Calculated properties

Calculations on L12 Pt3Sn with DFT (PBEsol) yield a V/N of 16.1 Å³ per atom. Experiment gives it a volume of 16.00 Å³/atom (diffraction).